ordered Ge0.25Si0.75O2 in Cmmm (+3% biaxial strain in the (001) plane) was studied in PET-MAD-S 1.6 (machine-learned potential), where its volume equals 8.5 Å³/atom. Within PBEsol, HgZnSiSe2S2 in P-4 is found to have a volume of 22.8 Å³/atom. Within PBE+U, Eu7F12ClBr in P-6 is found to have a volume of 17.1 Å³/atom. γ-CuTi-type TiAg was studied in EAM (force field), where its volume equals 17.7 Å³/atom. In experiments on TiAg (P4/mmm), the volume is 17.17 Å³/atom (diffraction).